Calculated properties

According to PBE, the (010) surface of Al4P3As in Cm (7.9 Å film) has an electron affinity (EA) of 4.31 eV.
According to PET-OMat-S (machine-learned potential), Pd₃Cu in Pm3̄m has a transverse wave speed c_T in a polycrystalline solid of 2.089 km s⁻¹ and a Θ_D (elastic) of 287.4 K.
At the PBE+D3(BJ) level, the point defect V(Se)⁰ in B1 strontium monoselenide (32-atom cell) shows a calculated max. energy gap near E_F of 1.692 eV and a calculated E_LUMO − E_HOMO of 0.657 eV. Measurements on undoped SrSe (NaCl type, Fm-3m) find an optical gap of 3.73 eV (300 K, absorption edge).
At the PBEsol+D3(BJ) level, stibioclaudetite (SbAsO3) in P21/c (remark: doubtful: it includes the strain energy of another functional's geometry) shows an alloy formation enthalpy from the P21/c parent compounds As₂O₃ and Sb₂O₃ of -33.25 meV atom⁻¹.
At the MACE-MPA-0 (machine-learned potential) level, TiMoN2 in P-6m2 shows an average volume per atom of 9.8 Å³/atom.
At the PET-OMat-S (machine-learned potential) level, the W₄Ti(110) surface in C2/m (8.4 Å film) shows an E_surf of 3.35 J/m^2.
According to RPBE, the point defect B(C) in β-carborundum (1 in 16) (remark: doubtful: it includes the strain energy of another functional's geometry) has a ΔE_sub of 2.18 eV.
According to PBEsol, Pd substituting for Ni (6-fold site) in Hf4Ni7Ge6 in Im-3m (7.14% Pd) has an average DOS within approximately ±0.4 eV of the Fermi level of 0.722 states/eV per atom.
At the PBEsol level, the point defect C(N) in ordered Sc₀.₂₅In₀.₇₅N in P4̄3m (1 in 16) shows a ΔE_sub of 3.69 eV.
According to r2SCANh, the YLa₃O₆(112̄0) surface in P3m1 (7.7 Å film) has a calculated E_g (direct) of 3.951 eV.
At the PBE+D4 level, the Zn₃S₂Se(100) surface in Imm2 (3.9 Å film) shows a calculated E_gap of 2.77 eV.
At the PET-OMAD-S (machine-learned potential) level, the point defect Nᵢ⁰ in γ-molybdenum monocarbide (36-atom cell, Mo-rich) shows a defect formation enthalpy ΔH_f of 3.30 eV.
According to MACE-MPA-0 (machine-learned potential), La2Sc8AlInN12 in C2/m (remark: doubtful: the cell and its end members may not have kept one structure) has an alloy formation enthalpy from the C2/m parent compounds LaSc₄InN₆ and LaSc₄AlN₆ of 0.093 meV atom⁻¹.
According to PBEsol, the Al₂B₂As₃Sb(010) surface in Cm (5.6 Å film) has an average nearest-neighbor distance ⟨d_NN⟩ of 2.196 Å, a film thickness (nucleus to nucleus) of 4.466 Å and a smallest interatomic separation of 2.039 Å.
At the PBE+D3(BJ) level, a 2D sheet of ordered GaTe₀.₅Se₀.₅ in P3̄m1 (2 layers) shows a calculated E_gap of 0.96 eV. Measurements on GaTe0.5Se0.5 (alloy, monoclinic, C2/m) find a band gap of 1.8 eV (nanostructure, photoluminescence).
At the revTPSS level, the point defect V(Ba)⁰ in Ti₃SrBa₂O₉ in Pm (30-atom cell) (remark: doubtful: the moment doesn't fit the electron count, so bands are partly filled on this k-mesh) shows a net spin magnetization integrated over the cell of 0.556 μB and a largest atomic spin magnetic moment of 0.038 μB.
According to PBEsol, the point defect Siᵢ⁰ in WSiC₂ in P6₃mc (32-atom cell, from the pure elements) has a defect formation enthalpy ΔH_f of 1.02 eV.
According to MACE-MPA-0 (machine-learned potential), Ga substituting for Al in Al in Fm-3m (1 in 27) has a ΔE_sub of 0.06 eV.
According to PBEsol+D3(BJ), the Cd₃SeTe₂(010) surface in Imm2 (13.5 Å film) has a VBM depth below vacuum of 5.36 eV.
At the r2SCAN+D3(BJ) level, the point defect Si(In) in ordered In₀.₂₅Ga₀.₇₅Te₀.₅Se₀.₅ in P3m1 (1 in 4) shows a calculated max. energy gap near E_F of 0.627 eV and a calculated E_LUMO − E_HOMO of 0.000 eV.
At the PBEsol level, Ba substituting for La in LaPt5 in P6/mmm (25% Ba) shows an average DOS within approximately ±0.4 eV of the Fermi level of 0.655 states/eV per atom.
At the PBE level, ordered Hf₀.₂₅Zr₀.₇₅Ge₀.₅Si₁.₅ in C2 (remark: doubtful: it includes the strain energy of another functional's geometry) shows a ΔE_f of -0.53 eV/atom.
At the PET-OMat-S (machine-learned potential) level, Ba2MnO3 in C2/c (remark: not the ground state) shows a G_VRH of 30.35 GPa, a polycrystalline Young's modulus (Hill) of 78.72 GPa, a Poisson's ratio (Hill) of 0.297, a polycrystalline longitudinal sound velocity of 4.364 km s⁻¹, a transverse wave speed c_T in a polycrystalline solid of 2.346 km s⁻¹ and a Θ_D (elastic) of 292.5 K.
At the LDA level, Al₂NiPt in Pmn2₁ shows an average DOS within approximately ±0.4 eV of the Fermi level of 0.361 states/eV per atom.
According to PBEsol+D3(BJ), a 2D sheet of BiSbSe₃ in R3m (2 layers) has a cleavage energy E_cl of 0.71 J/m^2.
According to rVV10, GeBiInTe₄ in R3m has an average volume per atom of 32.6 Å³/atom.
At the PBEsol level, SnAlY₂Si₂ in P1̄ shows a calculated E_gap of 0.00 eV.
At the PBE level, PdF₄ (palladium(IV) fluoride) in I4₁md shows an average volume per atom of 13.3 Å³/atom. As measured, PdF4 (Fdd2) has a volume of 12.57 Å³/atom (diffraction).
At the revPBE level, the (010) surface of Si4C3Ge in Cm (8.0 Å film) (remark: doubtful: it includes the strain energy of another functional's geometry) shows an E_surf of 0.83 J/m^2.
At the PBEsol level, ordered KAl₀.₅In₀.₅Te₂ in I4̄2m shows a directional harmonic mean hole mass ⟨1/m_h*⟩⁻¹ of 0.595 m₀, a G_VRH of 12.28 GPa, a polycrystalline Young's modulus (Hill) of 30.57 GPa, an ω_max(Γ) of the simulation cell of 296.6 cm^-1, an alloy formation enthalpy from the I4/mcm parent compounds KAlTe₂ and KInTe₂ of 2.678 meV atom⁻¹ and a Poisson's ratio (Hill) of 0.245.
At the PBEsol level, the (100) surface of BaNi2AsP in I4mm (5.9 Å film) shows an E_surf of 0.96 J/m^2.
At the PBEsol level, the point defect P(Se) in ordered Hg₀.₅Zn₀.₅S₀.₅Se₀.₅ in Pmm2 (1 in 8) shows a ΔE_sub of 1.43 eV.